First-principles data

triclinic Al11Cr4 in #2, +3.6% uniaxial strain along [100] by GGA-PBEsol → a 5.219 Å, cell length b 5.104 Å, lattice parameter c 8.797 Å, D_calc 3.795 g/cc, average nearest-neighbor distance 2.513 Å, d_min(Al–first shell) 2.463 Å
pyrite-type GeN2 in Pa-3, -3% uniaxial strain along [111] by LDA → directional harmonic mean hole mass ⟨1/mh*⟩⁻¹ 0.487 m_0
tetragonal Al2CuPt2CoTi2 in #115, +1.5% shear strain between [001] and [100] by GGA-PBEsol (remark: not the ground state) → average nearest-neighbor distance 2.598 Å, d_min(Pt–first shell) 2.602 Å, d_max from Pt to its first coordination shell 2.648 Å
palmierite-type Nb2Ba3O8, +1% biaxial strain in the (0001) plane, other dimensions held by PET-OMat-S+D3(BJ) (machine-learned potential) → E_strain 1.423 meV per atom, mean in-plane stress (negative in compression) 1.254 GPa
cubic CoVSi in #216 by SevenNet-l3i5 (machine-learned potential) → atomic volume 13.5 Å³/atom; vs measured: CoVSi (Pnma): volume = 12.23 Å³/atom (293 K, diffraction)
AuAlS2 in P42/m by WC (remark: doubtful: it relaxed to a cell whose proportions differ from the given one's by over 8%) → bulk modulus K 22 GPa
tetragonal HgPt3Mg4 in #123 by PET-OMat-S (machine-learned potential) → lowest zone-center optical phonon frequency (negative if imaginary) 63.60 cm-1
trigonal Mn2BeSe2Te in #156 by MACE-MPA-0 (machine-learned potential) (remark: not the ground state) → heat of formation -0.38 eV per atom
monoclinic H2VO3 in #15, spins ferromagnetic by rev-vdW-DF2 → atomic volume 8.4 Å³/atom
trigonal CdPbS2 in #156 by MACE-MPA-0 (machine-learned potential) → atomic volume 30.8 Å³/atom
rhombohedral W3Se4 in #148 by MACE-MPA-0 (machine-learned potential) → bulk modulus K 28 GPa
orthorhombic ordered PbSe0.5Te0.5 in #31 by HSE → calculated lowest direct band-gap energy E_dir 0.902 eV; vs measured: PbSe0.5Te0.5 (alloy, Fm-3m): band gap = 0.3 eV (300 K, optical gap)
trigonal Al3SbAs2 in #164 by PET-OMAD-S (machine-learned potential) → atomic volume 19.6 Å³/atom
hexagonal Zr4GeC2Se in #187 by MACE-MPA-0 (machine-learned potential) → atomic volume 16.6 Å³/atom
trigonal CdZnCu2La2 in #164 by r²SCAN → D_calc 7.076 g/cc, average nearest-neighbor distance 2.835 Å, a 4.585 Å, lattice parameter c 15.02 Å, average of the 3 shortest interatomic distances from the Cu site 2.647 Å
Sr2ScTaO6 in P4/mmm by HSE → calculated band-gap energy 2.63 eV